Simulation summary

formula  symmetry  theory  volume [Å³/atom]  experimental value
luzonite AsCu<sub>3</sub>S<sub>4</sub>  -  r²SCAN  18.1  AsCu3S4 (Pmn21): volume 18.27 Å³/atom (diffraction)
NaO<sub>12</sub>Sr<sub>5</sub>Zn<sub>6</sub>  P2<sub>1</sub>, #4  r²SCAN  13.5  -
Mg12C15H16I8Br16  P1  r²SCAN  20.0  -
AlLa<sub>2</sub>O<sub>6</sub>Sc  R-3, #148  r²SCAN  12.1  -
BiGaO3  R3c  r²SCANh  12.1  -
CaLa2AlBr3  P4/mmm  r²SCAN+rVV10  32.7  -
As<sub>4</sub>Mg<sub>9</sub>Te<sub>5</sub>Zn<sub>2</sub>  R-3m, #166  r²SCAN+rVV10  22.9  -
B<sub>2</sub>Fe<sub>2</sub>Si  Cmmm, #65  r²SCAN  8.5  -
Cd<sub>3</sub>Cl<sub>6</sub>Se<sub>8</sub>W<sub>4</sub>  P312, #149  r²SCAN  24.9  -
TaWN2  C2/m  r²SCAN  11.6  -
Al<sub>3</sub>MoNbSi<sub>3</sub>Ti  Fdd2, #43  r²SCAN  14.9  -
ordered Mg<sub>0.2</sub>Cd<sub>0.8</sub>Se  I-4, #82  HSEsol  27.5  -
SiAs  P63/mmc  r²SCAN  23.9  -
calcium monoaluminate (CaAl<sub>2</sub>O<sub>4</sub>)  Cmcm, #63  r²SCAN  9.5  CaAl2O4 (P21/c): volume 12.73 Å³/atom (diffraction)
Al<sub>8</sub>C<sub>7</sub>Hf  R3m, #160  r²SCAN  11.7  -
Ba<sub>8</sub>O<sub>23</sub>Pd<sub>8</sub>  P-1, #2  r²SCAN+U  15.4  -
F<sub>4</sub>Hg<sub>2</sub>O<sub>3</sub>S  P2<sub>1</sub>/c, #14  HSE06+D3  14.6  -
HMg<sub>8</sub>N<sub>6</sub>Na<sub>2</sub>P<sub>8</sub>RbTh<sub>6</sub>  I4/mmm, #139  r²SCAN  19.9  -
Bi<sub>2</sub>Ho<sub>2</sub>Se<sub>9</sub>Sr<sub>9</sub>  C2/m, #12  r²SCAN  30.9  -
Mg10ZnO10(OH)F  R3m  r²SCAN+rVV10  9.2  -
B<sub>4</sub>C<sub>8</sub>CrTi<sub>3</sub>V<sub>8</sub>  Amm2, #38  r²SCAN  9.3  -
Ba12TiO8(O2)6  P-4  r²SCAN  19.5  -
Zn2AsI  I-42d  r²SCAN  27.4  -
Sc4Mo12N21  Cm  GGA-PBEsol  10.2  -
CuSe<sub>32</sub>Zn<sub>32</sub>  R3m, #160  r²SCAN  22.7  -
Fe<sub>5</sub>MgO<sub>9</sub>  P-1, #2  r²SCAN+U  10.1  -
AuHgPd<sub>2</sub>  P4/mmm, #123  r²SCAN  16.8  -
BiCu<sub>4</sub>Na<sub>2</sub>O<sub>8</sub>  P2<sub>1</sub>/m, #11  r²SCAN  12.4  -
Cs<sub>2</sub>SnTe<sub>4</sub>  C2/m, #12  r²SCAN+rVV10  45.0  -
Cl<sub>7</sub>Cu<sub>2</sub>H<sub>4</sub>Mg<sub>2</sub>N  Pc, #7  r²SCAN  18.7  -
Ge<sub>2</sub>Pt<sub>3</sub>  Pnma, #62  LDA  15.6  volume 15.83 Å³/atom (diffraction)
LiFeO2  Cmc21  HSE  9.2  -